Within HSE12s, NiAs-type AuSn is found to have a calculated bandgap energy of 0.00 eV. When it is measured, the band gap is 0 eV (B8_1, a metal, no gap).
Within HISS, Ba2LaRuO6 (R-3) (ε_biax = -0.75% in the (0001) plane) (remark: not the ground state) is found to have a calculated bandgap energy of 3.22 eV.
thortveitite (Sc2Si2O7) was studied in DD-r2SCANH, where its calculated bandgap energy equals 8.08 eV.
Within LDA (VWN), Hf2PtNiGe2 (R3m) is found to have a calculated bandgap energy of 0.77 eV.
Within PBEsol, hexagonal diamond Sn (ε_biax = -1% in the (0001) plane) is found to have a calculated bandgap energy of 0.00 eV. When unstrained Sn (α (gray tin), Fd-3m) is measured, the band gap is 0.0 eV (zero-gap).
Br3F (Cmc21) was studied in HSE06+D3, where its calculated bandgap energy equals 3.02 eV.
Within r2SCAN50, ordered Mg0.5HgZn0.5BeS3 (Cm) is found to have a calculated bandgap energy of 5.00 eV.
Within r2SCAN, CdHg2MgSSe3 (Pm) is found to have a calculated bandgap energy of 0.69 eV.
Within evGW0@r2SCAN, PbMgSSe (P-4m2) is found to have a calculated bandgap energy of 1.80 eV.
Cr3Rh (Pm-3m) was studied in TASK, where its calculated bandgap energy equals 0.00 eV. In experiments on Cr3Rh (A15, Pm-3n), the band gap is 0 eV (a metal, no gap).
Within HSE06, Ag2HgGeTe4 (I-42m) is found to have a calculated bandgap energy of 0.23 eV.
K3MgCuBiO6 (C2) was studied in HSE06, where its calculated bandgap energy equals 2.88 eV.
Within SG4, Ag2Cu3 (C2/m) (on the lattice of Pd2Cu3) is found to have a calculated bandgap energy of 0.00 eV.
Within HSEsol, MoCu5 (Cmmm) is found to have a calculated bandgap energy of 0.00 eV.
ordered CdS0.5Se0.5 (I41/amd) (at 2 GPa) was studied in WC, where its calculated bandgap energy equals 0.00 eV.
Within HSE06, Ti6PdCd (Pm-3) is found to have a calculated bandgap energy of 0.00 eV.
Within r2SCAN, NiPd2Zn (Fm-3m) (using the NiAu2Zn cell parameters) is found to have a calculated bandgap energy of 0.00 eV.
InAl3Ga3P4Sb3 (Cm) (ε_biax = +3% in the (001) plane) was studied in rMGGAC, where its calculated bandgap energy equals 0.94 eV.
Within AM05, Zr2Si (I4/mcm) (ε_biax = +1.6% in the (001) plane) is found to have a calculated bandgap energy of 0.00 eV. Experimentally, unstrained Zr2Si (tetragonal, I4/mcm) has a band gap of 0 eV (metallic, no gap).
SnTaNbO6 (Cm) (ε_biax = +1% in the (001) plane) was studied in r2SCAN, where its calculated bandgap energy equals 2.33 eV.
Within HSE06, chalcostibite CuSbS2 (Pnma) (-1% axial strain in the [001] direction) is found to have a calculated bandgap energy of 1.56 eV. Measurements on unstrained CuSbS2 (Pnma) find a band gap of 1.5 eV (approximate).
Fr2TlInI6 (Fm-3m) was studied in HSE06, where its calculated bandgap energy equals 1.61 eV.
Within HSE06, ScGaAlN3 (I4mm) is found to have a calculated bandgap energy of 1.97 eV.
Within LDA, ordered Zr0.5Ti0.5Te2 (P2/m) (under +1.8% shear between [010] and [100]) is found to have a calculated bandgap energy of 0.00 eV.
BN (Fmm2) (+1.5% shear strain between [100] and [010]) was studied in LDA (VWN), where its calculated bandgap energy equals 3.27 eV. In experiments on unstrained BN (phase not stated), the band gap is 6.4 eV (300 K, indirect).
Within HSE06, zinc-blende BeS is found to have a calculated bandgap energy of 4.16 eV. Experimentally, it has a band gap of 5.5 eV.
Rb2Na2TiTe4 (C222) was studied in HSE06, where its calculated bandgap energy equals 2.12 eV.
Ge3As4 (P-43m) (using the Sn3As4 cell parameters) was studied in HSE06, where its calculated bandgap energy equals 0.33 eV.
Within HISS, alpha-SnS (Pnma) (ε_biax = -1.5% in the (001) plane) is found to have a calculated bandgap energy of 1.45 eV. Measurements on unstrained SnS (Pnma) find a band gap of 1.01 eV (powder, diffuse reflectance spectroscopy).
Fe2GaV (Fm-3m) (ε_biax = -2.25% in the (001) plane) was studied in HSE06, where its calculated bandgap energy equals 0.95 eV.
Within DD-RSH-CAM, ordered Mg0.25Cd0.75F2 (Immm) is found to have a calculated bandgap energy of 9.51 eV.
Within SCAN, TaPd2 (I4/mmm) is found to have a calculated bandgap energy of 0.00 eV.